Computed values

DFT-r2SCAN predicts that intermetallic NiAgAl<sub>4</sub> (space group P4/mmm, #123) has a volumetric mass density of 4.546 g/cm³, a mean nearest-neighbour (NN) spacing of 2.467 angstrom, an a-axis length of 4.050 angstrom, a c of 6.112 angstrom and an average nearest-neighbor distance at the 9-coordinate Al site of 2.701 angstrom. r²SCAN-L predicts that intermetallic CrAu<sub>5</sub> (space group Cmmm, #65) (-2.25% biaxial strain parallel to (001)) has a mean density of states in a window of roughly ±0.4 eV centred on E<sub>F</sub> of 0.358 states/eV per atom and a highest spin magnetic moment among all atomic sites of 3.794 μB. DFT-PBEsol predicts that intermetallic MgCo<sub>5</sub> (space group P-62m, #189) has a volumetric mass density of 7.839 g/cm³, a mean nearest-neighbour (NN) spacing of 2.462 angstrom, an a-axis length of 4.381 angstrom, a c of 4.064 angstrom and an average nearest-neighbor distance at the 12-coordinate Co site of 2.512 angstrom. MS-B86bl predicts that Bi1 Mg2 Sb1 Sr1 (space group P3m1, #156) (remark: doubtful) has an average electron effective mass of 0.09 m0. DFT-HSE06 predicts that Mg3Zn2O5 (space group R-3m) (-1.6% biaxial strain in the (0001) plane) has a calculated E<sub>g</sub> of 4.84 eV. PET-OMat-S (machine-learned potential) predicts that CrVO4-type InVO<sub>4</sub> (remark: without LO-TO splitting) has a highest Γ-point phonon frequency of 897 cm⁻¹. Experiment gives it a highest zone-centre phonon of 918 cm⁻¹ (Raman). DFT-HSE06 gives intermetallic TiW (space group Amm2, #38) a mean density of states in a window of roughly ±0.2 eV centred on E<sub>F</sub> of 0.695 states/eV per atom. DFT-r2SCAN predicts that Ag2 Al1 B1 Se4 (space group I-4, #82) has a volumetric mass density of 5.411 g/cm³, a mean nearest-neighbour (NN) spacing of 2.266 angstrom, an a-axis length of 5.870 angstrom, a c of 10.14 angstrom and an average nearest-neighbor distance at the 4-coordinate Al site of 2.404 angstrom. DFT-PBEsol gives Sc3Ir2Ga (space group P4/mmm) a ΔH<sub>f</sub> of -0.90 eV atom⁻¹. DFT (LDA) predicts that O1 S5 Sb1 Sc1 Zn2 (space group P1, #1) (remark: doubtful) has a harmonic average of the effective mass of holes over crystal directions of 1.081 m0. DFT-r2SCAN gives intermetallic CuSn (space group P2<sub>1</sub>/m, #11) a lowest ω<sub>opt</sub>(Γ) (< 0 if imaginary) of 82.21 cm⁻¹. SG4 gives Ga1 In1 Li2 Mg2 O6 (space group C2, #5) a mean electronic dielectric constant ε<sub>∞</sub> of 3.877 and a long-wavelength index of refraction (isotropic average) of 1.969. DFT (LDA) predicts that BaMnSnSb (space group Cmcm) (remark: doubtful: the result may owe much to the strain of another method's geometry) has a net magnetic moment μ of 0.91 μB/atom. LMBJ gives SnHfSi2O8 (space group Cmmm) an average electron effective mass of 0.46 m0. N12 gives barium strontium silver phosphide (BaSrAg<sub>2</sub>P<sub>2</sub>) (space group P-3m1, #164) a compression modulus of 60 GPa. DFT (LDA) gives Ge1 Si3 (space group I-42d, #122) (+1.5% [100] uniaxial strain) (remark: without LO-TO splitting) a highest Γ-point phonon frequency of 499 cm⁻¹. Experimentally, Si0.75Ge0.25 (diamond-type random alloy, Fd-3m) has a highest zone-centre phonon of 502 cm⁻¹ (film, 300 K, Raman scattering).